Formula	Space group	Case	Method	Remark	Result	experiment
trigonal CO2	#154	-	HSE06@PBE	-	computed band gap 8.6 eV	-
rhombohedral LiNaNbO6Ta	#146	-3% biaxial strain in the (11-20) plane	revPBE	-	volume 12 Å³/atom	-
SmCo4Sb6	I-42m	-	GGA-PBE	-	volume 20 Å³/atom	-
hexagonal BrGa2P	#187	-	MACE-MPA-0 (machine-learned potential)	doubtful: it includes the strain energy of another functional's geometry	formation energy -0.3 eV/atom	-
trigonal AgAl	#156	-	GGA-PBEsol	-	density of states within about 0.2 eV of the Fermi level 0.279 states/eV per atom; mean Fermi velocity 8.023 10⁵ m/s; Drude plasma energy (mean over directions) 6.852 eV; Drude plasma energy (in the basal plane) 7.035 eV; Drude plasma energy (along c) 6.471 eV; resistivity times mean free path, ρλ (mean over directions) 11.06 10⁻¹⁶ Ω m²	-
rhombohedral BaO6SrTi2	#160	-	HSEsol	-	computed smallest direct gap 3.720 eV	BaO6SrTi2 (alloy, Pm-3m): smallest direct gap = 3.96 eV (film, optical transmittance)
rhombohedral ordered Sn1.5Ge1.5P4	#146	-	GGA-PBE	-	computed smallest direct gap 0.176 eV	-
monoclinic Cl4Hf	#13	+1% uniaxial strain along [100]	HSE06@PBE	-	computed smallest direct gap 5.478 eV	-
shandite-type Pb2Rh3S2	-	-	r²SCAN	-	density 9.794 g/cm³; mean distance to the nearest neighbour 2.474 Å; lattice constant a 5.755 Å; lattice constant c 13.96 Å; mean distance from the S site to its 3 nearest neighbours 2.316 Å	density = 9.74 g/cm³ (rhodplumsite), a = 5.702 Å (rhombohedral)
trigonal Ag2Au3Cd3Pd4	#164	on the lattice of Pd4Au3Ag2In3	MS2	-	density of states within about 0.4 eV of the Fermi level 0.337 states/eV per atom	-
C2Si	P3m1	-1.2% biaxial strain in the (0001) plane	GW (G0W0@PBE)	-	computed smallest direct gap 4.073 eV	-
cubic SrTiO3	Pm-3m	on the lattice of BaTiO3	GGA-PBEsol	-	mean distance to the nearest neighbour 2.156 Å; mean distance from the Sr site to its 12 nearest neighbours 2.816 Å	-
pyrite-type Se2Zn	-	-	WC	-	computed band gap 0.8 eV	-
orthorhombic Co8GeP5	#63	-	GGA-PBE	-	net magnetic moment 0.0 μB/atom	-
GaTe	-	2D form	SCAN	without LO-TO splitting	highest zone-center phonon frequency 290 cm-1	-
orthorhombic CaSn	#63	+1% uniaxial strain along [001]	GGA-PBE	-	lattice constant a 4.803 Å; lattice constant b 11.58 Å; lattice constant c 4.435 Å; density 4.276 g/cm³; mean distance to the nearest neighbour 3.112 Å; shortest distance from Ca to its first shell of neighbours 3.260 Å	CaSn (base-centered orthorhombic Cmcm): a = 4.81, b = 11.54, c = 4.35 Å (single crystal, single-crystal X-ray diffraction, on the paper's own axes)
CaPbZr2O6	Pmm2	-	r²SCAN	doubtful	hole mass (harmonic mean over directions) 2.325 m_e	-
SiGe7	P3m1	-4.5% uniaxial strain along [0001], other dimensions held	DFT-LDA	-	energy relative to the unstrained cell 24.31 meV/atom; uniaxial stress, positive in tension -8.212 GPa	-
tetragonal PbSeSnTe	#123	-1% uniaxial strain along [110]	GGA-PBEsol	-	energy relative to the unstrained cell 1.327 meV/atom; uniaxial stress, positive in tension -1.416 GPa	-
ilmenite-type MnO3Sn	-	+3% biaxial strain in the (0001) plane	mBJ	-	net magnetic moment 0.0 μB/atom	-
orthorhombic GdO3Sc	-	+3% biaxial strain in the (001) plane, other dimensions held	LAK	-	net magnetic moment 1.4 μB/atom	-
TeZn	-	+0.8% biaxial strain in the (001) plane	r²SCAN	-	computed band gap 1.7 eV	unstrained TeZn (cubic, F-43m): band gap = 2.26 eV (300 K)
Cd3ZnO4	P1	-	MACE-MPA-0 (machine-learned potential)	doubtful: the cells may differ in a second way, such as a distortion that only some of them made, so their differences needn't come from the stated change	volume 13 Å³/atom	-
trigonal Be3Se4Zn	#156	-	GGA-PBEsol	-	formation energy -0.7 eV/atom	-